{"compound": "MgCd3S3Se", "space_group": "Pmm2", "method": "HSE", "calculated band gap [eV]": 1.0}
{"compound": "Ba3OS2", "space_group": "P-3m1", "system": "P3m1 order with 17% unlike pairs", "method": "GGA-PBEsol", "calculated band gap [eV]": 1.9}
{"compound": "Ir2ZnGa", "space_group": "Fm-3m", "method": "TM", "calculated band gap [eV]": 0.0}
{"compound": "PtMn", "space_group": "P4/mmm", "method": "HISS", "calculated band gap [eV]": 0.0, "experimental value": "band gap 0 eV (metallic, no gap)"}
{"compound": "TaCrAl6", "space_group": "P4/mmm", "method": "GGA-PBEsol", "calculated band gap [eV]": 0.0}
{"compound": "Sn2SO5", "space_group": "P-421c", "method": "HISS", "calculated band gap [eV]": 5.0}
{"compound": "TaW3Cu2", "space_group": "Cmmm", "method": "r²SCAN", "calculated band gap [eV]": 0.0}
{"compound": "YCuGa", "space_group": "C2/m", "system": "on the lattice of YAgGa", "method": "PBEsol+SOC", "calculated band gap [eV]": 0.0}
{"compound": "Hf4Nb4Mo", "space_group": "I4/mmm", "system": "-2.4% uniaxial strain along [100]", "method": "optPBE-vdW", "calculated band gap [eV]": 0.0}
{"compound": "ScGaAlN3", "space_group": "P3m1", "system": "+1.8% shear strain between [0001] and [11-20]", "method": "HSE", "calculated band gap [eV]": 2.5}
{"compound": "Sr2AgO2Br", "space_group": "R-3m", "method": "HSE", "calculated band gap [eV]": 4.2}
{"compound": "Ba2IrO4", "space_group": "P4/mmm", "method": "HSE", "calculated band gap [eV]": 2.2, "experimental value": "Ba2IrO4 (I4/mmm): band gap 0.11 eV (film, 295 K, optical absorption edge)"}
{"compound": "MoPt3Co2", "space_group": "P-6m2", "method": "DFT-LDA", "calculated band gap [eV]": 0.0}
{"compound": "DyGaH4F2", "space_group": "I4/mmm", "method": "GGA-PBEsol", "calculated band gap [eV]": 0.0}
{"compound": "double perovskite Ba2FeMoO6", "method": "LDA (VWN)", "calculated band gap [eV]": 0.0}
{"compound": "WO3", "space_group": "P-421m", "system": "-2.4% uniaxial strain along [001]", "method": "GGA-PBEsol", "calculated band gap [eV]": 1.3, "experimental value": "WO3 (P21/c): band gap 2.8 eV (n-type)"}
{"compound": "Sr4MgZn3", "space_group": "I41/amd", "method": "AM05", "calculated band gap [eV]": 0.0}
{"compound": "Fe2GaC", "space_group": "P-6m2", "system": "-3% biaxial strain in the (10-10) plane, other dimensions held", "method": "HSE", "calculated band gap [eV]": 0.0}
{"compound": "NbWNi2Rh2", "space_group": "Imm2", "method": "r2SCAN+rVV10", "calculated band gap [eV]": 0.0}
{"compound": "BaSrZnLaTe4", "space_group": "P2/m", "method": "HSE", "calculated band gap [eV]": 0.0}
{"compound": "BaAu2Ge", "space_group": "P63/mmc", "method": "HISS", "calculated band gap [eV]": 0.0}
{"compound": "ScCr4C4", "space_group": "I4/m", "system": "+1% uniaxial strain along [110]", "method": "vdW-DF-cx", "calculated band gap [eV]": 0.0}
{"compound": "WPt3Se8", "space_group": "C2/m", "method": "DFT-LDA", "calculated band gap [eV]": 0.0}
{"compound": "Nb2MoO8", "space_group": "Cmm2", "method": "PBEsol0", "calculated band gap [eV]": 3.2}